Q: What does DFT (r2SCAN) give for AlB<sub>2</sub> (P6/mmm)?
A: The mean linear thermal expansion at 300 K in the full quasi-harmonic approximation by r2SCAN is 10.8 10⁻⁶/K and the share of the positive part of the expansion at 300 K that modes with a negative Grüneisen parameter cancel, by r2SCAN is 0.00 %.

Q: What does HSE06+D3 give for β-CuI (P-3m1)?
A: The formation energy is -0.26 eV per atom.
When CuI (F-43m) is measured, the formation enthalpy is -67.8 kJ/mol, or -0.351 eV/atom (298.15 K).

Task: estimate the isotropic Eliashberg theory in r2SCAN result for VMo (Fd-3m) (spin-orbit: if heavy).
Answer: superconducting temperature by isotropic Eliashberg theory in r2SCAN, with any correction for spin-orbit coupling 0.2 K

Q: What does hybrid DFT (HSE06) give for BiO<sub>16</sub>Sb<sub>7</sub>Zn<sub>4</sub> (P1)?
A: The theoretical band gap is 3.11 eV.

Q: What does hybrid DFT (HSE06) give for Na3Li3Lu4O9 (P2/m)?
A: The theoretical band gap is 4.22 eV.

Q: What does HSE06+D3 give for BrCd (P6<sub>3</sub>/mmc)?
A: The theoretical band gap is 2.32 eV.

Q: What does r2SCAN+U give for CuO (Pbam)?
A: The formation energy is -0.79 eV per atom.
As measured, CuO (C2/c) has a formation enthalpy of -155 kJ/mol (298 K, rounded value given as exercise data).

Task: estimate the r2SCAN, with HSE06's ε∞ result for MoO<sub>6</sub>WY (P312).
Answer: highest vibration at Γ, with the longitudinal shift 735 cm⁻¹ and static birefringence 0.98

Task: estimate the r2SCAN with spin-orbit coupling, by independent particles and with the shift to HSE06's gap result for Ga<sub>4</sub>Se<sub>5</sub>Zn (P-3m1) (gap: HSE06, wavelength: 589, thickness: 500).
Answer: spread of the onset of absorption between polarisations with spin-orbit coupling 1.08 eV, limiting solar efficiency of a film 500 nm thick with spin-orbit coupling 20.1 % and electronic permittivity by independent particles with spin-orbit coupling 6.71

Task: estimate the DFT (r2SCAN) result for Co<sub>4</sub>Ge<sub>2</sub>MnV (I4<sub>1</sub>/amd).
Answer: volume 11.7 Å³ per atom

Q: What does DFT (r2SCAN) give for the (001) face of AlNiSiY (Cmcm) (no spin)?
A: The surface energy is 1.53 J/m².

Task: estimate the r2SCAN+U result for NiO<sub>4</sub>Zn<sub>2</sub> (Imma).
Answer: largest atomic moment 0.60 μB, magnetisation 0.00 T, size of the spin polarisation at Fermi level 88 % and lead of parallel spins over the best other order 14 meV per magnetic atom

Task: estimate the Boltzmann equation in r2SCAN+U+rVV10 result for CoMoTeO6 (P21212).
Answer: share of the lattice thermal conductivity that is tunnelling between modes at 300 K by the Boltzmann equation in r2SCAN+U 16.00 % and mean width of the phonons, as a share of their frequency, at 300 K by the Boltzmann equation in r2SCAN+U 3.00 %

Task: estimate the MPB, on r2SCAN+rVV10 with the gap of HSE06 result for Al<sub>2</sub>Cd<sub>2</sub>Te<sub>5</sub> (C2).
Answer: shortest wavelength at which a waveguide's dispersion is anomalous 820 nm

Q: What does DFT (r2SCAN) give for Be4SiO6 (C222)?
A: The bulk modulus is 184 GPa.

Task: estimate the DFT (r2SCAN) result for Ga<sub>3</sub>Pt<sub>10</sub>Zn<sub>7</sub> (Pmm2).
Answer: volume 14.3 Å³ per atom

Q: What does DFT (r2SCAN) give for Al<sub>7</sub>Cu<sub>4</sub>S<sub>16</sub>Ti (R-3m)?
A: The theoretical band gap is 0.00 eV.

Q: What does DFT (r2SCAN) give for Be<sub>3</sub>NiTa<sub>2</sub> (R-3m)?
A: The magnetic moment is 0.24 μB per atom.

Task: estimate the r2SCAN+rVV10 result for rock-salt SnSe (Fm-3m).
Answer: volume 26.8 Å³ per atom
Experiment gives it a volume of 27.27 Å³/atom (diffraction).

Task: estimate the r2SCAN+rVV10 result for HgWAsPSe2 (P3m1).
Answer: bulk modulus 39 GPa

Q: What does r2SCAN with the coupling to phonons give for GeRu (Pnma) (spin-orbit: if heavy)?
A: The Sommerfeld coefficient γ in r2SCAN, with any correction for spin-orbit coupling is 4.79 mJ/(mol K²).

Task: estimate the DFT (r2SCAN) result for B<sub>2</sub>CPd<sub>2</sub>Y (I4/mmm).
Answer: shear modulus 66 GPa and Young's modulus 177 GPa

Task: estimate the r2SCAN+rVV10 result for CsLaIn4I8 (P1).
Answer: shear modulus 5 GPa and Young's modulus 14 GPa

Task: estimate the phonons alone in PBEsol, with the spins held in order, at 300 K result for D03 Co<sub>3</sub>Fe.
Answer: phonon-limited resistivity at 300 K 3.66 μΩ cm and phonon-limited mean free path of electrons at 300 K 39.1 nm

Task: estimate the r2SCAN+rVV10, from the Fermi surface result for NSnTh (P4/nmm).
Answer: mean plasma frequency 4.52 eV

Q: What does perturbation theory (r2SCAN) give for H<sub>2</sub>Zn (P4<sub>2</sub>/mnm) (temperature: 300, bands: hse06, carriers: electrons, doping: 19)?
A: The electronic permittivity, as AMSET was given it is 7.9.

Task: estimate the HSE06+D3 result for BF<sub>7</sub>OS (P3m1).
Answer: volume 19.1 Å³ per atom

Task: estimate the r2SCAN's bands fitted to HSE06's (with spin-orbit coupling) result for BiNaTe<sub>2</sub> (Fd-3m) (temperature: 600, bands: hse06, carriers: holes, doping: 19).
Answer: band gap of the bands used, in HSE06 with spin-orbit coupling 0.94 eV

Q: What does r2SCAN, from the optical spectrum give for Sr12Nd4O15 (Im-3m)?
A: The plasma energy of the free electrons is 3.62 eV.

Task: estimate the r2SCANh result for NaNbO<sub>3</sub> (R-3).
Answer: theoretical band gap 5.40 eV
When NaNbO3 (Pbcm) is measured, the band gap is 3.4 eV (photoconductivity).

Task: estimate the hybrid DFT (HSE06) result for ordered Hg<sub>0.25</sub>Cd<sub>0.5</sub>Zn<sub>0.25</sub>Sb (P2<sub>1</sub>).
Answer: theoretical band gap 0.38 eV

Task: estimate the a learned potential, on a structure that the potential relaxed and DFT didn't result for Hf<sub>2</sub>Te<sub>6</sub>TlY (Cmc2<sub>1</sub>).
Answer: volume by a learned potential, on a structure that it relaxed and DFT didn't 35.01 Å³ per atom, formation energy by a learned potential, on a structure that it relaxed and DFT didn't -1.025 eV per atom and energy above rivals by a learned potential, on a structure that it relaxed and DFT didn't 54 meV per atom